Computed values

We ran GFN1-xTB (tight binding) on zinc-blende GaP in F-43m and found that its volume is 22.5 Å³/atom. When it is measured, the volume is 20.24 Å³/atom (diffraction).

When NiCoV6 in Pm-3 is calculated with r2SCAN, the density of states within about 0.2 eV of the Fermi level is 1.013 states/eV per atom.

When PbGe in F-43m is calculated with PBEsol, the density of states within about 0.2 eV of the Fermi level is 0.172 states/eV per atom and the mean Fermi velocity is 8.294 10⁵ m/s.

When ordered Hf0.5Zr0.5O2 in R-3m is calculated with PBE, the mean electron effective mass is 0.91 m_e.